tetragonal strontium hafnium oxide Sr$_{2}$HfO$_{4}$ (I4/mmm), under 6 GPa pressure by r2SCAN+rVV10 -> computed bandgap 4.34 eV
GeSi7 (P-4m2), -3% biaxial strain in the (001) plane by DFT (LDA) (remark: doubtful: the gap is so narrow that the bands may be crossed or inverted) -> computed bandgap 0.11 eV
zinc-blende GaSb by WC (remark: without LO-TO splitting) -> highest phonon wavenumber at q = 0 (without LO–TO splitting) 224 1/cm [measured: highest zone-centre phonon = 226 cm⁻¹ (by Raman scattering, on a bulk sample)]
tetragonal ordered Mo$_{0.5}$W$_{0.5}$O$_{3}$ (P4mm), ε_[100] = -1.5%, uniaxial by DFT-PBEsol -> ΔE vs. the undeformed cell 2.102 meV per atom, σ$_{uniaxial}$ (tensile > 0) -3.209 GPa
H2NiSO5 (C2/c), -1% uniaxial strain along [001] by DFT-PBE -> mean atomic volume 9.8 A^3/atom [measured: unstrained H2NiSO5 (C2/c): volume = 9.50 Å³/atom (193 K, diffraction)]
ScIn2AlN4 (Cmmm) by DFT-PBEsol (remark: without LO-TO splitting) -> highest phonon wavenumber at q = 0 (without LO–TO splitting) 645 1/cm
rhombohedral scandium bismuth oxide Sc$_{3}$BiO$_{6}$ (R32), R3 chemical order, 38% hetero-pairs by DFT-PBE (remark: doubtful) -> electron effective mass 1.93 m0
hexagonal silver scandium oxide AgScO$_{2}$ (P6$_{3}$/mmc) by mBJ -> computed bandgap 2.97 eV [measured: AgScO2 (R-3m): optical gap = 3.8 eV (powder, diffuse reflectance)]
hexagonal ordered W$_{0.5}$Mo$_{0.5}$S$_{2}$ (P$\bar{6}$m2), under 3 GPa pressure by PBEsol0 -> computed direct gap E$_{g}$,dir 2.958 eV [measured: W0.5Mo0.5S2 (alloy, P63/mmc) at ambient pressure: smallest direct gap = 1.86 eV (300 K, A exciton transition energy, exciton binding not added)]
face-centered cubic Ir by DFT-r2SCAN -> ρ$_{calc}$ 22.33 g/cm³, unit-cell edge length a 3.852 Å [measured: density = 22.56 g/cm³ (fcc), a = 3.831 Å (fcc, 293 K)]
AlB3N4 (Pmm2), at 3 GPa by GFN1-xTB (tight binding) -> mean atomic volume 9.5 A^3/atom
monoclinic ordered Ga$_{0.5}$Al$_{1.5}$O$_{3}$ (Cm) by DFT-PBE -> electron effective mass 0.35 m0
indium iodide InI, 2D sheet by DFT (LDA) -> electron affinity χ 3.00 eV
rhombohedral Ge$_{2}$Sb$_{2}$Se$_{6}$Sn (R3m) by rev-vdW-DF2 -> mean atomic volume 26.0 A^3/atom
tetragonal yttrium indium nitride YIn$_{7}$N$_{8}$ (P4/mmm) by PET-OMat-S (machine-learned potential) -> lowest optical phonon frequency at Γ (imaginary shown as negative) 58.23 1/cm
tetragonal tantalum vanadium selenide TaVSe$_{5}$ (I4mm) by PET-OMat-S (machine-learned potential) -> mean atomic volume 38.0 A^3/atom
orthorhombic ordered PtGe$_{0.5}$Si$_{0.5}$ (Pmc2$_{1}$) by DFT-PBE -> unit-cell edge length a 3.690 Å, unit-cell edge length b 6.102 Å, unit-cell parameter c 5.741 Å, ρ$_{calc}$ 12.61 g/cm³, mean NN distance 2.449 Å, shortest center-to-vertex distance in the Si coordination polyhedron 2.404 Å
tetragonal ruthenium nitride Ru$_{8}$N$_{5}$ (P4/mmm), using the Ta$_{8}$N$_{5}$ cell parameters by MS2 -> magnetic moment 0.29 Bohr magnetons per atom
GaInAsSb (R3m), +4.5% uniaxial strain along [0001], other dimensions held by DFT (LDA) -> lowest optical phonon frequency at Γ (imaginary shown as negative) 47.64 1/cm
tetragonal CaMgSn$_{2}$ intermetallic (P4/mmm), using the CaZnSn$_{2}$ cell parameters by optB88-vdW (remark: doubtful) -> ⟨v$_{F}$⟩ 6.843 10⁵ m/s
hexagonal MoPb$_{2}$ intermetallic (P6$_{4}$22) by DFT-PBE -> mean atomic volume 22.6 A^3/atom
tetragonal ordered In$_{0.5}$Ga$_{0.5}$Se (P4/mmm) by DFT-PBE -> mean atomic volume 23.9 A^3/atom
zirconium tungsten selenide ZrWSe$_{4}$, 2D sheet by PBE+SOC (remark: doubtful) -> mean density of states in a window of roughly ±0.2 eV centred on E$_{F}$ 0.523 states/eV per atom
BeZn4S5 (I-4m2) by DFT-PBE -> mean atomic volume 18.9 A^3/atom
hexagonal BP (P6$_{3}$/mmc), ε_[1$\bar{1}$00] = -1%, uniaxial by DFT (LDA) -> mean atomic volume 15.3 A^3/atom [measured: unstrained BP (F-43m): volume = 11.68 Å³/atom (diffraction)]
tetragonal GeIrRuSi (P4mm) by MACE-MPA-0 (machine-learned potential) -> C11 402.9 GPa, C12 172.9 GPa, C13 216.7 GPa, C33 232.5 GPa, C44 -90.11 GPa
CuAu-ordered In$_{0.5}$Ga$_{0.5}$P, ε_[110] = -0.75%, uniaxial by DFT-PBEsol (remark: without LO-TO splitting) -> highest phonon wavenumber at q = 0 (without LO–TO splitting) 339 1/cm [measured: unstrained In0.5Ga0.5P (alloy, F-43m): highest zone-centre phonon = 372 cm⁻¹ (infrared transmission)]
BrGe$_{2}$P, 2D sheet by DFT-PBEsol -> electron affinity χ 4.42 eV
tetragonal BrClH$_{2}$Sr$_{2}$ (P4mm) by DFT-PBEsol -> unit-cell edge length a 4.112 Å, unit-cell parameter c 7.076 Å, ρ$_{calc}$ 4.061 g/cm³, mean NN distance 2.678 Å, shortest center-to-vertex distance in the H coordination polyhedron 2.459 Å, distance from H to its farthest first-shell neighbor 2.484 Å
monoclinic hafnium molybdenum nitride Hf$_{3}$MoN$_{2}$ (Cc) by r2SCAN+D3(BJ)-ATM (remark: doubtful: it includes the strain energy of another functional's geometry) -> E$_{f}$ -1.17 eV/atom
orthorhombic Al$_{2}$InN$_{8}$Sc$_{3}$Y$_{2}$ (Pmm2), [100]–[010] shear strain: +3.6% by HSE06+D3(BJ)-ATM -> computed bandgap 1.67 eV
trigonal CoPt$_{3}$Cu$_{2}$ intermetallic (P3m1), ε$_{biax}$ = -1.5% in the (11$\bar{2}$0) plane by DFT-PBEsol -> mean atomic volume 13.1 A^3/atom